Simulation summary

1. Y4AsP2 (C2/c, monoclinic): PBE net magnetization 0.00 μ_B/atom
2. Rb3Sb2Br9 (P-3m1, trigonal): r2SCAN+rVV10 atomic volume 35.5 Å3/atom [measured: volume 37.89 Å³/atom (diffraction)]
3. CsRh4P12 (Im-3, cubic): PBE mass per unit volume 5.55 g/cm³, energy above the convex hull of competing phases 74 meV/atom, cohesive energy 4.39 eV/atom, total DOS at the Fermi energy 0.31 per eV per atom
4. anti-CdCl2-type Cs2O (R-3m, rhombohedral): PBEsol E_f -1.07 eV/atom [measured: formation enthalpy -1.19 eV/atom (298 K)]
5. LiZrRhPb (P4mm, tetragonal): r2SCAN E_f -0.45 eV/atom
6. Li2Sr2BeO4 (P-1): r2SCAN atomic volume 11.5 Å3/atom
7. SrGaSiH (P3m1, trigonal): PBE E_f -0.42 eV/atom
8. AuCdSn (F-43m, cubic): r2SCAN mass per unit volume 10.11 g/cm³, energy above the convex hull of competing phases -43 meV/atom, cohesive energy 2.78 eV/atom, total DOS at the Fermi energy 0.29 per eV per atom
9. SrHfO3 (P4mm): PBE0 E_f -3.44 eV/atom [measured: SrHfO3 (monoclinic): formation enthalpy -1827 kJ/mol]
10. Li5Ti3O8 (F222, orthorhombic): r2SCAN atomic volume 8.8 Å3/atom
11. EuBi2O4I (P4/mmm): PBE net magnetization 0.00 μ_B/atom
12. Rb2Ba2Te3 (I213, cubic): r2SCAN+rVV10 computed energy gap 2.48 eV